{"formula": "TaBiO4", "sg": "Cmc21, No. 36", "xc": "r2SCAN", "calculated band-gap energy [eV]": 3.2, "measured": "TaBiO4 (P-1): band gap = 3.06 eV (powder, UV-vis diffuse reflectance)"}
{"formula": "VGe", "sg": "P213, No. 198", "xc": "HSE06", "calculated band-gap energy [eV]": 0.0}
{"formula": "ScZn3AlO6", "sg": "R3m", "xc": "HSE06", "calculated band-gap energy [eV]": 3.9}
{"formula": "AuYBa2O6", "sg": "P4/mmm, No. 123", "case": "P4/mmm order with 33% unlike pairs", "xc": "PBEsol", "calculated band-gap energy [eV]": 0.0}